## ordered AgAlSe$_{1.5}$S$_{0.5}$ (space group No. 5)
DFT (r2SCAN) results
formation energy: -0.78 eV per atom

## Mg2CdZnSe4 (space group Pmn21)
DFT (r2SCAN) results
formation energy: -1.13 eV per atom

## ScHfRu2 (space group Fm-3m), (110) surface
RPBE results
adsorption energy of H by RPBE: -0.89 eV

## Y18Cu6TiSi5S42 (space group R3)
r2SCANh results
calculated band gap: 2.49 eV

## MnPd7 (space group Fm-3m)
DFT (r2SCAN) results
volume: 14.9 Å³ per atom

## Cu1 Nd1 Ni4 (space group No. 65)
DFT (r2SCAN) results
volume: 13.9 Å³ per atom

## Ga1 Pt3(100) surface (space group No. 127)
DFT (r2SCAN) results
work function: 5.07 eV

## CuHg2InS4 (space group I-4)
DFT (r2SCAN) results
volume: 23.5 Å³ per atom

## Ca1 Ge3 Rh1(101) surface (space group No. 107)
DFT (r2SCAN) results
surface energy: 0.97 J/m²

## C16 Si15 Ta1(010) surface (space group No. 8)
DFT (r2SCAN) results
surface energy: 2.47 J/m²

## Cd4ZnTe5 (space group I-4)
hybrid DFT (HSE06) results
calculated least direct gap: 1.63 eV
calculated band gap with spin-orbit coupling: 1.33 eV
measured: Cd0.8Zn0.2Te (alloy, F-43m): optical gap = 1.57 eV (300 K, transmission cut-on energy, optical transmission)

## ordered ZnGe$_{0.5}$Si$_{0.5}$P$_{2}$(100) surface (space group No. 82)
DFT (r2SCAN) results
adsorption energy of whole H2 in r2SCAN: -0.05 eV

## Ni5 Pd2(120) surface (space group No. 72)
DFT (r2SCAN) results
surface energy: 1.75 J/m²

## S1 Sb2 Y3 (space group No. 164)
DFT (r2SCAN) results
elongation of the equilibrium shape: 1
flatness of the equilibrium shape: 1
share of the equilibrium shape on its main form of face: 100 %
mean surface energy of the equilibrium shape: 0.561 J/m²
formation energy of a 5 nm particle: -1.508 eV per atom
sphericity of the equilibrium shape: 0.81

## B1 C1 Na1 (space group No. 194)
DFT (r2SCAN) results
bulk modulus: 144 GPa

## Co8 Rh15 S32 V1 (space group No. 166)
DFT (r2SCAN) results
remark: the magnetic order is undecided
magnetic moment: 0.04 μB per atom

## Dy11 S16 (space group No. 18)
DFT (r2SCAN) results
density: 6.65 g/cm³
energy above competing phases: 44 meV/atom
states at Fermi level: 0.21 per eV per atom

## Be1 Cd7 Cu16 S32 Si8(010) surface (space group No. 8)
DFT (r2SCAN) results
surface energy: 0.65 J/m²

## K1 Na1 O3 Ti1 (space group No. 63)
hybrid DFT (HSE06) results
magnetic moment: 0.00 μB per atom

## Al2SnO5 (space group Cmcm), Sr on Sn's site
the study of a defect (r2SCAN, against HSE06's band edges, with one trapped carrier's self-interaction removed) results
defect's formation energy in mid-gap, under the growth that favours it: 4.38 eV

## Ti3Pt (space group Pm-3n), (321) surface
r2SCAN+rVV10 results
surface energy: 2.48 J/m²

## cubic lutetium(III) oxide, Ni interstitial (Ni$_{i}$)
DFT (r2SCAN) results
binding energy of one added Ni atom: -3.39 eV
volume that one added Ni atom takes up: 11.3 Å³
change of the cell's net moment with one Ni atom added: 0.00 μB

## ordered Hg$_{0.2}$Cd$_{0.8}$Te (space group No. 160)
hybrid DFT (HSE06) results
calculated least direct gap: 0.98 eV
calculated band gap with spin-orbit coupling: 0.67 eV
measured: Hg0.2Cd0.8Te (alloy, F-43m): band gap = 1.05 eV (300 K, optical transmission)

## Pr4Ni8H (space group Pmm2), no spin
DFT (r2SCAN) results
density: 8.62 g/cm³
states at Fermi level: 0.322 per eV per atom